Computed values

r²SCAN run on intermetallic SrPtGa2 in No. 166 finished: (ρλ)_ab = 9.058 10⁻¹⁶ Ω m², product of resistivity and electron mean free path along the c direction = 28.16 10⁻¹⁶ Ω m²
r2SCAN+rVV10 run on Sc2VZn in P4/mmm (remark: not the ground state; doubtful) finished: E_f = 0.00 eV per atom
r²SCAN run on Cs2KAgF6 (cesium potassium silver fluoride) in No. 225 finished: crystallographic density Dx = 4.477 g/cc, mean nearest-neighbour (NN) spacing = 2.365 angstrom, lattice constant a = 9.211 angstrom, mean distance between the silver site and the 6 closest atoms = 2.086 angstrom; vs expt.: a = 9.175 Å (cubic)
GGA-PBEsol run on PtPdNi2Si2 (platinum palladium nickel silicide) in No. 99, -1.6% uniaxial deformation along [001] finished: volume = 12.4 Å^3/atom
r²SCAN run on V3PtN (vanadium platinum nitride) in No. 47 finished: E_f = -0.82 eV per atom
HSE run on VCs2I3F in No. 71 finished: E_f = -1.83 eV per atom
r²SCAN run on ordered In0.5Ga0.5N in No. 122, ε_biax = +1% in the (001) plane finished: lattice constant a = 4.825 angstrom, c-axis lattice parameter = 9.259 angstrom, crystallographic density Dx = 6.550 g/cc, mean nearest-neighbour (NN) spacing = 2.016 angstrom, shortest Ga–X distance (X in the first shell) = 1.965 angstrom, maximum first-shell bond length around gallium = 1.965 angstrom
MACE-MPA-0 (machine-learned potential) run on Mg3Hg3Zn2O8 (magnesium mercury zinc oxide) in No. 99 (remark: without LO-TO splitting) finished: highest Γ-point phonon frequency = 533 cm⁻¹
optPBE-vdW run on intermetallic TiPt2Ni in No. 123, in the ZrPt2Ni lattice finished: near-Fermi-level density of states (DOS, window half-width ≈ 0.2 eV) = 0.553 states/eV per atom, mean carrier speed at the Fermi energy = 1.942 10⁵ m/s, largest local magnetic moment (spin contribution) = 0.000 Bohr magnetons
LDA run on MgCaSrAsSb in No. 36 finished: computed direct band gap = 0.985 eV
LDA run on intermetallic PtPd5 in No. 187 finished: volume = 14.3 Å^3/atom
GGA-PBEsol run on ZrNaRb2OF5 in No. 107 finished: conduction-band effective mass = 0.96 m0
HSE run on SrMg5As4 in P-3m1, on the lattice of SrMg5P4 finished: computed band gap = 1.62 eV
GGA-PBEsol run on Ruddlesden–Popper Cd2Cs3Cl7 finished: computed direct band gap = 2.910 eV
GGA-PBEsol run on CrAgTe4 (chromium silver telluride) in No. 10 (remark: not the ground state) finished: volume = 26.1 Å^3/atom
GFN1-xTB (tight binding) run on zinc blende beryllium selenide, ε_biax = +1.2% in the (111) plane finished: lowest zone-centre optic mode frequency (negative when imaginary) = 534.4 cm⁻¹
PET-OMat-S (machine-learned potential) run on wurtzite AlN in P63mc, -1% uniaxial strain along [0001] (remark: without LO-TO splitting) finished: highest Γ-point phonon frequency = 715 cm⁻¹; vs expt.: AlN (F-43m): highest zone-centre phonon = 646 cm⁻¹ (film, infrared spectroscopic ellipsometry)
r²SCAN run on Ga3PAs2 in No. 25 finished: lattice constant a = 3.956 angstrom, b = 11.88 angstrom, c-axis lattice parameter = 5.588 angstrom, crystallographic density Dx = 4.934 g/cc, mean nearest-neighbour (NN) spacing = 2.403 angstrom
SOGGA11 run on SnGeSeTe in No. 99 finished: single-crystal elastic constant C44 = 8.87 GPa, Voigt-Reuss-Hill Poisson ratio ν_VRH = 0.272
r²SCAN run on Y2CN2O2 in P-3m1, +2.25% shear strain between [11-20] and [1-100] finished: computed direct band gap = 4.360 eV
HSE06+D3 run on AsAt3 in No. 148, at 3 GPa finished: volume = 34.6 Å^3/atom
PET-OMat-S (machine-learned potential) run on intermetallic ScPd2InGa2 in No. 164 finished: E_f = -0.61 eV per atom
rev-vdW-DF2 run on ZnSiN2 (zinc silicon nitride) in No. 160 finished: computed band gap = 0.66 eV
r2SCAN+SOC run on Ni3PtN in Pm-3m finished: near-Fermi-level density of states (DOS, window half-width ≈ 0.2 eV) = 1.171 states/eV per atom